Computed values

With rev-vdW-DF2, we obtain for CsDyZnTe3 (Cmcm) a unit-cell edge length a of 4.382 Å, a lattice constant b of 16.717 Å and a c-axis length of 11.595 Å. In the lab, CsDyZnTe3 (Cmcm) shows a = 4.384, b = 16.709, c = 11.619 Å (153 K, diffraction, on the paper's own axes).
Calculations on LiBaF3 (Pm-3m) with r2SCAN+D4 yield a unit-cell edge length a of 3.973 Å. Experiment gives it a = 3.996 Å (inverse cubic perovskite, X-ray powder diffraction).
With HSE06+D3, we obtain for Au3Ba4Ge20 (Pm-3n) a unit-cell edge length a of 10.680 Å. Experimentally, it has a = 10.799 Å (diffraction).
With PBE+U, we obtain for pyrite-type NiSe2 (Pa-3) a unit-cell edge length a of 6.176 Å. As measured, it has a = 5.96 Å (pyrite).
With revTPSS, we obtain for Heusler GaMn2V a unit-cell edge length a of 5.753 Å. As measured, GaMn2V (Fm-3m) has a = 5.895 Å (polycrystal, 295 K, neutron diffraction).
With LDA, we obtain for marcasite-type iron diselenide (Pnnm) a unit-cell edge length a of 4.685 Å, a lattice constant b of 5.644 Å and a c-axis length of 3.517 Å. Experiment gives it a = 4.8, b = 5.782, c = 3.583 Å (diffraction, on the paper's own axes).
With PBE, we obtain for Br9Rb3Sb2 (P-3m1) a unit-cell edge length a of 8.024 Å and a c-axis length of 9.833 Å. In experiments on it, a = 7.939, c = 9.718 Å (diffraction).
With vdW-DF3-opt2, we obtain for GeP4Rb4Se12 (Pca2_1) a unit-cell edge length a of 14.092 Å, a lattice constant b of 7.191 Å and a c-axis length of 24.214 Å. Experimentally, it has a = 14.188, b = 7.357, c = 24.291 Å (293 K, diffraction, on the paper's own axes).
With vdW-DF-cx, we obtain for CeRhAs (Pnma) a unit-cell edge length a of 7.324 Å, a lattice constant b of 4.341 Å and a c-axis length of 7.301 Å. As measured, it has a = 7.535, b = 4.308, c = 7.365 Å (on the paper's own axes).
Calculations on HoIr (Pm-3m) with r2SCAN+D3 yield a unit-cell edge length a of 3.370 Å. Measurements on it find a = 3.383 Å (CsCl type).
Calculations on C54 titanium disilicide with B3LYP yield a unit-cell edge length a of 4.849 Å, a lattice constant b of 8.381 Å and a c-axis length of 8.519 Å. As measured, it has a = 4.8, b = 8.268, c = 8.552 Å (diffraction, on the paper's own axes).
Calculations on Li2EuGeS4 (I-42m) with PBE0 yield a unit-cell edge length a of 6.535 Å and a c-axis length of 7.774 Å. In experiments on it, a = 6.545, c = 7.696 Å (tetragonal, 173 K).
Calculations on Ni12P7Yb2 (P-6) with PBEsol yield a unit-cell edge length a of 8.944 Å and a c-axis length of 3.600 Å. Experimentally, Ni12P7Yb2 (P-6) has a = 9.051, c = 3.658 Å (diffraction).
With B3LYP, we obtain for Fe3Al2Si3O12 (Ia-3d) a unit-cell edge length a of 11.621 Å. In the lab, it shows a = 11.526 Å (almandine).
Calculations on Fe2LuO4 (R-3m) with PBE+D3 (remark: D3 may have made this false) yield a unit-cell edge length a of 3.412 Å and a c-axis length of 25.140 Å. Experimentally, it has a = 3.433 Å ((1,1)-type).
With SCAN, we obtain for HoIr2 (Fd-3m) a unit-cell edge length a of 7.444 Å. In the lab, HoIr2 (Fd-3m) shows a = 7.49 Å (C15 Cu2Mg type).
Calculations on MgBr2 (P-3m1) with MS2 yield a unit-cell edge length a of 3.836 Å and a c-axis length of 6.700 Å. Measurements on it find a = 3.82 Å (CdI2 type).
With optB86b-vdW, we obtain for hcp technetium (P6_3/mmc) a unit-cell edge length a of 2.739 Å and a c-axis length of 4.381 Å. In the lab, Tc (P63/mmc) shows a = 2.743, c = 4.4 Å (hexagonal).
Calculations on RbFeMo2O8 (P-3m1) with r2SCANh yield a unit-cell edge length a of 5.685 Å and a c-axis length of 7.461 Å. Experimentally, it has a = 5.69, c = 7.48 Å.
With rVV10, we obtain for pyrite-type RuS2 (Pa-3) a unit-cell edge length a of 5.719 Å. In experiments on it, a = 5.59 Å (pyrite).
With MS2, we obtain for α-divanadium pentoxide a unit-cell edge length a of 3.547 Å, a lattice constant b of 11.496 Å and a c-axis length of 4.409 Å. In experiments on it, a = 3.545, b = 11.498, c = 4.345 Å (diffraction, on the paper's own axes).
With HSE06+D3, we obtain for hexagonal close-packed lutecium a unit-cell edge length a of 3.455 Å and a c-axis length of 5.553 Å. Experimentally, Lu (P63/mmc) has a = 3.5, c = 5.5 Å (293 K).
Calculations on S3SnZr (Pnma) with BLYP (remark: it relaxed far from the starting structure) yield a unit-cell edge length a of 11.009 Å, a lattice constant b of 3.823 Å and a c-axis length of 15.795 Å. When it is measured, a = 9.188, b = 3.717, c = 13.839 Å (295 K, diffraction, on the paper's own axes).
Calculations on CsCl-type caesium auride (Pm-3m) with r2SCAN+rVV10 yield a unit-cell edge length a of 4.190 Å. Measurements on it find a = 4.262 Å (diffraction).
With r2SCAN0, we obtain for MoPt (Pmma) a unit-cell edge length a of 4.435 Å, a lattice constant b of 2.704 Å and a c-axis length of 4.932 Å. Measurements on MoPt (Pmma) find a = 4.475, b = 2.729, c = 4.914 Å (on the paper's own axes).
With revPBE+D3, we obtain for aluminium triiodide (AlI3) (P2_1/c) a unit-cell edge length a of 9.463 Å, a lattice constant b of 5.921 Å, a c-axis length of 11.759 Å and a β angle of 107.95 degrees.
Calculations on BBr3O7Pb7 (C2/c) with PBE+D3 yield a unit-cell edge length a of 16.266 Å, a lattice constant b of 8.986 Å, a c-axis length of 21.399 Å and a β angle of 96.94 degrees.
With rev-vdW-DF2, we obtain for Se4Sn2Sr (Fdd2) (remark: it relaxed far from the starting structure) a unit-cell edge length a of 21.080 Å, a lattice constant b of 21.240 Å and a c-axis length of 14.966 Å. As measured, it has a = 21.892, b = 21.893, c = 13.547 Å (293 K, diffraction, on the paper's own axes).
With revTPSS, we obtain for spinel sodium wolframate a unit-cell edge length a of 9.168 Å. Experiment gives it a = 9.13 Å (298 K, diffraction).
With BEEF-vdW, we obtain for CuGa3K2Se6 (C2/c) a unit-cell edge length a of 11.269 Å, a lattice constant b of 11.303 Å, a c-axis length of 21.265 Å and a β angle of 97.69 degrees.
With PBE0, we obtain for Na2In2GeS6 (Cc) a unit-cell edge length a of 12.179 Å, a lattice constant b of 7.986 Å, a c-axis length of 12.423 Å and a β angle of 108.46 degrees. Experiment gives Na2In2GeS6 (Cc) a = 12.165, b = 7.821, c = 12.236 Å (single crystal, 293 K, single-crystal X-ray diffraction, on the paper's own axes).
With B3LYP, we obtain for L12 LaPd3 a unit-cell edge length a of 4.291 Å. In experiments on it, a = 4.233 Å (ordered Cu3Au type).